* Li<sub>2</sub>ZrO<sub>3</sub>(010) surface in No. 65, 19.0 Å film: HSE12s calculated smallest direct gap 6.145 eV [observed: bulk Li2ZrO3 (C2/c): smallest direct gap = 5.5 eV (powder, UV-vis diffuse reflectance)]
* Sc5NiAg4 in P4/mmm: PET-OMat-S (machine-learned potential) lowest optical phonon at the zone centre (negative if imaginary) 45.11 cm⁻¹
* ZnO in Pnma, (100) surface, 8.5 Å film: hybrid DFT (HSE06) electron affinity 3.86 eV [observed: ZnO (P63mc): electron affinity = 4.35 eV (approximate)]
* CoRh15Al16 in Fm-3m: DFT (r2SCAN) density of states within about 0.4 eV of the Fermi level 0.311 states/eV per atom
* L12 Ag<sub>3</sub>In, Cr<sub>Ag</sub> defect, 1 in 24: DFT (r2SCAN) substitution energy 0.52 eV
* HfMoGe(100) surface in No. 62, 13.9 Å film: vdW-DF2 density of states within about 0.2 eV of the Fermi level 0.544 states/eV per atom
* Ti<sub>2</sub>GaGe<sub>3</sub>(110) surface in No. 38, 7.7 Å film: hybrid DFT (HSE06) work function 4.29 eV
* CaSiN<sub>2</sub>(110) surface in No. 122, 5.5 Å film: HSEsol ionization potential 4.89 eV
* Sm<sub>2</sub>O<sub>2</sub>S in No. 164: PBEsol+U+SOC largest spin moment on one atom 4.872 μB, largest orbital moment on one atom, in size 2.721 μB
* Mg<sub>5</sub>Ni(110) surface in No. 123, 6.6 Å film: DFT (r2SCAN) surface energy 0.94 J/m²
* CaFeO3 in Pnma, neutral H interstitial, 40-atom cell: hybrid DFT (HSE06) spin polarisation near the Fermi level 100 %, net spin moment of the cell 33 μB, largest spin moment on one atom 3.806 μB
* Sn<sub>2</sub>S<sub>3</sub> in No. 11, nanosheet, 1 layer: hybrid DFT (HSE06) ionization potential 6.12 eV [observed: Sn2S3 (Pnma): ionisation energy = 4.66 eV (single crystal, XPS valence band edge and secondary electron cutoff)]
* K<sub>3</sub>GaH<sub>6</sub> in No. 225: HSE12s calculated band gap 2.74 eV
* KLiNb<sub>2</sub>O<sub>6</sub> in No. 146: mBEEF (remark: doubtful) formation energy -2.77 eV per atom
* ZrCuSiP in P4/nmm, Co substituting for Cu, 1 in 8: DFT (PBEsol) (remark: doubtful) substitution energy -0.45 eV
* Y5ScSb6 in C2/m, Te substituting for Sb (site 2 of 2), 1 in 18: DFT (r2SCAN) lattice constant a 7.538 Å, lattice constant b 13.07 Å, lattice constant c 7.542 Å, mean distance from the doped site to its 6 nearest neighbours 3.133 Å, change in volume per atom 0.000 %
* FePtPd<sub>2</sub>Ni<sub>12</sub> in No. 25, neutral V<sub>Ni</sub> defect (site 5 of 8), 32-atom cell: DFT (r2SCAN) density of states within about 0.4 eV of the Fermi level 1.118 states/eV per atom, spin polarisation near the Fermi level -73.30 %, largest spin moment on one atom 3.243 μB
* Cd<sub>4</sub>S<sub>2</sub>TeSe in No. 82: revTPSS mean electron effective mass 0.09 electron masses
* MgZr<sub>4</sub>InC<sub>2</sub> in No. 187: r²SCAN+SOC density of states within about 0.4 eV of the Fermi level 0.511 states/eV per atom
* BaCuCrTe<sub>3</sub>(010) surface in No. 11, 6.3 Å film: hybrid DFT (HSE06) largest spin moment on one atom 3.699 μB
* YAu<sub>8</sub>Al<sub>4</sub> in No. 2, neutral Y<sub>Au</sub> defect (next to 4 Al, 5 Au and 1 Y), 26-atom cell: HSE03 density of states within about 0.4 eV of the Fermi level 0.279 states/eV per atom
* CaScNi<sub>2</sub>Al<sub>4</sub> in No. 38, Y<sub>Ca</sub> defect, 1 in 4: PET-OMat-S (machine-learned potential) substitution energy -0.81 eV
* In<sub>2</sub>Bi<sub>2</sub>Te<sub>5</sub> in No. 164, Sn<sub>In</sub> defect, 1 in 8: r²SCAN+rVV10 (remark: doubtful: it includes the strain energy of another functional's geometry) substitution energy 0.12 eV
* shcherbinaite (V<sub>2</sub>O<sub>5</sub>), Ge<sub>O</sub> defect (1-fold site), 1 in 20: DFT (PBEsol) calculated widest gap near the Fermi level 0.973 eV, calculated gap between filled and empty levels 0.000 eV [observed: undoped V2O5 (Pmmn): band gap = 2.1 eV]
* CaAu2AgAl2 in P-3m1, (11-20) surface, 8.9 Å film: DFT (PBEsol) work function 4.20 eV
* CaIr2GaSi in P4/nmm: DFT (r2SCAN) lattice constant a 4.125 Å, lattice constant c 10.13 Å, density 10.07 g/cm³, mean distance to the nearest neighbour 2.554 Å, shortest distance between two atoms 2.362 Å
* 2H-WTe<sub>2</sub>, nanosheet, 2 layers: rev-vdW-DF2 ionization potential 4.87 eV
* MgTiNi(100) surface in No. 129, 7.5 Å film: DFT-LDA density of states within about 0.2 eV of the Fermi level 0.954 states/eV per atom
* MgZn2-type Na<sub>2</sub>Ba, neutral N<sub>i</sub> defect, 36-atom cell: DFT (PBEsol) density of states within about 0.4 eV of the Fermi level 0.791 states/eV per atom
* C15 TiCo<sub>2</sub> in No. 227, Hf<sub>Co</sub> defect, 1 in 16: hybrid DFT (HSE06) substitution energy -0.05 eV
* HfTi<sub>3</sub>Rh<sub>4</sub>Si<sub>4</sub> in No. 6: PET-OMat-S (machine-learned potential) shear modulus (Hill average) 81.72 GPa, Young's modulus (Hill average) 213.1 GPa, highest zone-centre vibration of the computed cell 396.0 cm⁻¹, energy of mixing from TiRhSi and HfRhSi in the Pnma structure 3.331 meV/atom, Poisson's ratio (Hill average) 0.303, longitudinal speed of sound in a polycrystal 6.071 km/s
* Pu<sub>2</sub>Pt<sub>2</sub>In in No. 127: DFT (PBEsol) (remark: not the ground state) density of states within about 0.4 eV of the Fermi level 2.713 states/eV per atom, spin polarisation near the Fermi level 79.07 %, largest spin moment on one atom 4.709 μB